DFT results

[PBEsol] BaSrAsI in R3m, No. 160: atomic volume = 37.6 Å^3/atom
[PBE] NaLiClI in R3m, at 0.5 GPa: atomic volume = 24.9 Å^3/atom
[r2SCAN] ordered AlTe0.5S0.5 in Fmmm, No. 69, pressurized to 3 GPa: atomic volume = 23.3 Å^3/atom
[PET-OMat-S (machine-learned potential)] HfVGa4 intermetallic in Pmmm, No. 47: atomic volume = 16.6 Å^3/atom
[PET-OMAD-S (machine-learned potential)] molybdenum nitride MoN in P6_3/mmc, No. 194, pressurized to 12 GPa: atomic volume = 9.5 Å^3/atom; vs lab value: MoN (P63mc) at ambient pressure: volume = 10.01 Å³/atom (diffraction)
[PBEsol] PtPdNi2Ge4 in Pm, -2.4% biaxial strain in the (001) plane: atomic volume = 14.2 Å^3/atom
[PBE] rubidium tantalum niobium oxide Rb2TaNbO6 in P4/mmm, No. 123: atomic volume = 13.5 Å^3/atom
[PET-MAD-S 1.6 (machine-learned potential)] rhombohedral Sb in R-3m, No. 166, ε_biax = +2.25% in the (0001) plane: atomic volume = 32.2 Å^3/atom; vs lab value: unstrained Sb (R-3m): volume = 29.99 Å³/atom (78 K, diffraction)
[PBE+D3(BJ)] CsSnBr2I in Amm2, No. 38, +1% axial strain in the [001] direction: atomic volume = 42.8 Å^3/atom
[LDA] In2GaP2Sb in P3m1, No. 156: atomic volume = 25.8 Å^3/atom
[SevenNet-l3i5 (machine-learned potential)] ZnGa2S2Se2 in C2, No. 5: atomic volume = 23.4 Å^3/atom
[PET-OMAD-S (machine-learned potential)] TaO2F in P4/mmm, -1.5% uniaxial strain along [110]: atomic volume = 15.1 Å^3/atom